First-principles data

formula, space group, method, volume per atom [Å³/atom], experiment
titanium sulfide (TiS), No. 187, SevenNet-l3i5 (machine-learned potential), 15, TiS (R-3m): volume 14.86 Å³/atom (diffraction)